Simulation summary

Formula  Space group  Case  Theory  Remark  Work function [eV]  measured
TiSnSe4 (titanium tin selenide)  C2/m, No. 12  free-standing 2D crystal, 1 ML  rev-vdW-DF2  -  5.99  -
NbCo2Al  P4/mmm  (110) surface, 7.8 Å film  r2SCAN  -  4.47  -
MnS (manganous sulfide)  Fm-3m, No. 225  (110) facet, thickness t = 8.5 Å  PBEsol  -  4.02  -
W3Mo  Cmmm  (010) surface, 4.5 Å film  PBEsol  -  4.62  -
corundum-type dititanium trioxide  -  (0001) facet, thickness t = 7.0 Å  PBE  -  3.16  Ti2O3 (R-3c): work function = 3.9 eV (single crystal, (10-12) face, UHV cleaved)
MgAg  R-3m  (10-10) surface, 6.0 Å film  LDA  -  3.95  -
Nb (columbium)  Im-3m, No. 229  (111) facet, thickness t = 8.6 Å  PBE  -  3.75  work function = 4.37 eV (single crystal, (111) face, recommended from several methods)
ZrPtSi (zirconium platinum silicide)  Pnma, No. 62  (001) facet, thickness t = 15.1 Å  PBEsol  -  3.97  -
Cu  -  (0001) film, about 14 Å thick, with Co for the outermost Cu  optB88-vdW  -  5.48  -
Li2AuGa  F-43m  (110) surface, 4.4 Å film  PBE+rVV10L  -  3.21  -
HfTiSi4  Amm2  (010) surface, 7.2 Å film  RPBE  -  4.39  -
AlAsGeSe  P4/mmm, No. 123  (110) facet, thickness t = 16.4 Å  PBE  -  4.11  -
Sc2InAl2N5 (scandium indium aluminum nitride)  C2/m, No. 12  (100) facet, thickness t = 4.4 Å  LDA  -  3.29  -
ordered PtGe0.5Si0.5  -  thin (100)-oriented layer, thickness ≈ 7 Å, indexed as {110} in the underlying tetragonal cell  PW91  -  4.93  -
HfSnSe4 (hafnium tin selenide)  -  free-standing 2D crystal  PBE  -  6.00  -
TaN  P-6m2  (11-20) surface, 5.8 Å film  r2SCAN  -  4.53  TaN (phase not stated): work function = 4.3 eV (film, approximate, gate metal)
intermetallic Li2AgSn2  I41/amd, No. 141  (001) facet, thickness t = 14.9 Å  PBEsol  -  3.98  -
face-centered cubic platinum  -  (110) facet, thickness t = 5.6 Å  r2SCAN  -  5.55  work function = 5.5 eV (single crystal, (110) face)
C54 titanium disilicide  Fddd, No. 70  (001) facet, thickness t = 4.2 Å  PBEsol  -  4.06  TiSi2 (Fddd): work function = 4.53 eV (photoemission in ultrahigh vacuum)
PtPb4  P4/nbm  (101) surface, 4.4 Å film  PBEsol  -  3.87  -
Co2NiAl  I4/mmm  (100) surface, 7.1 Å film  PBE  -  4.50  -
ZrTe2  P-3m1  sheet, 3 layers  PBE+rVV10L  -  4.94  -
NbWTe4  -  Sb substituting for Te (next to 1 Nb and 2 W) in a sheet, under +3% of biaxial strain in its plane, 1 in 24  r2SCAN  -  4.93  -
C2Hf3N  I4/mmm, No. 139  (001) facet, thickness t = 20.6 Å  PBEsol  -  3.42  -
FeB-type titanium monosilicide  Pnma, No. 62  (100) facet, thickness t = 9.7 Å  r2SCAN  -  2.93  -
θ-Al2Cu  I4/mcm  (100) surface, 12.0 Å film  r²SCAN+rVV10  -  4.54  -
rock-salt SnSb  Fm-3m  (001) surface, 12.2 Å film  PBEsol  -  4.57  -
intermetallic NbW2Mo2  Fmmm, No. 69  (010) facet, thickness t = 9.0 Å  PBEsol  -  4.64  -
CNZr2  C2/m, No. 12  (010) facet, thickness t = 8.2 Å  PBE  -  3.00  -
HfSTe  P3m1, No. 156  free-standing 2D crystal, 2-layer stack  PBE+D3(BJ)  doubtful  4.63  -
CoNiSi4 (cobalt nickel silicide)  R-3m, No. 166  (11-20) facet, thickness t = 3.8 Å  r2SCAN  -  4.71  -
CuO  P42/mmc  (101) surface, 10.1 Å film  PBE  -  5.49  CuO (C2/c): work function = 5.34 eV (photoemission)